First-principles data

With r²SCAN+SOC, we obtain for cubic NaIr₂ in Fd3̄m a volume of 17 Å³ per atom. Calculations on rhombohedral Al₄Sb₃As in R3̄m (6 GPa) with HSE06 hybrid DFT yield a calculated band gap of 0.0 eV. Calculations on PdSe2F in C2221 (+3% uniaxial strain along [100]) with r²SCAN+rVV10 yield a volume of 19 Å³ per atom. Calculations on HfTiSnS6 in R3 with r²SCAN+D3(BJ) yield a calculated smallest direct gap of 1.043 eV. Calculations on trigonal MgPbZnSe₃ in P3m1 with DFT (PBEsol) yield a calculated band gap of 1.0 eV. Calculations on orthorhombic Na₂ZnSiS₂Se₂ in Fmm2 (+2.4% (010) biaxial strain) with r2SCAN meta-GGA yield a calculated band gap of 1.5 eV. With DD-r²SCANH, we obtain for orthorhombic YAlO₃ in Pnma (3 GPa) a calculated band gap of 8.7 eV. With HSE06 hybrid DFT, we obtain for A15 V₃Sn (-0.5% strain applied along the [110] axis) a volume of 15 Å³ per atom. Experiment gives unstrained V3Sn (Pm-3n) a volume of 15.44 Å³/atom (diffraction). Calculations on tetragonal Ru₃Al₅ in I4mm with r2SCAN meta-GGA yield a volume of 14 Å³ per atom. With PET-OMat-S (machine-learned potential), we obtain for rhombohedral Al₄C₃ in R3̄m (-1% strain applied along the [11̄00] axis) an energy relative to the unstrained cell of 1.010 meV/atom and a uniaxial stress, positive in tension of -2.753 GPa. With HSE06+D3(BJ), we obtain for TaNbPt2S6Se2 in Cm a formation energy of -0.7 eV per atom. Calculations on rhombohedral CdIn₂SnO₆ in R3 with DFT (PBEsol) (remark: doubtful) yield a mean electronic relative permittivity of 5.138 and a long-wavelength refractive index (mean over directions) of 2.267. Calculations on Cs2Au2HfSe3S in P1 with mBJ (remark: doubtful) yield a hole mass (harmonic mean over directions) of 0.764 m_e. With r²SCAN+D3(BJ), we obtain for Sr2LaNbO6 in C2/m a volume of 15 Å³ per atom. Calculations on rhombohedral SrAg in R3̄m with HSE06 hybrid DFT yield a volume of 38 Å³ per atom. As measured, SrAg (Pnma) has a volume of 31.59 Å³/atom (diffraction). With SevenNet-0 (machine-learned potential), we obtain for γ-Ge3N4 in Fd-3m a formation energy of 0.0 eV per atom. Experimentally, Ge3N4 (phase not stated) has a formation enthalpy of -15.1 kcal/mol (298 K).